DFT results

We ran optB88-vdW on hexagonal trilithium antimonide (P6_3/mmc) and found that its V/N is 20.0 Å3/atom. Experimentally, it has a volume of 19.88 Å³/atom (diffraction).
When monoclinic BaBiO3 (C2/m) (+3% uniaxial strain along [001]) is calculated with MACE-MPA-0 (machine-learned potential), the V/N is 17.4 Å3/atom. As measured, unstrained BaBiO3 (C2/m) has a volume of 16.35 Å³/atom (diffraction).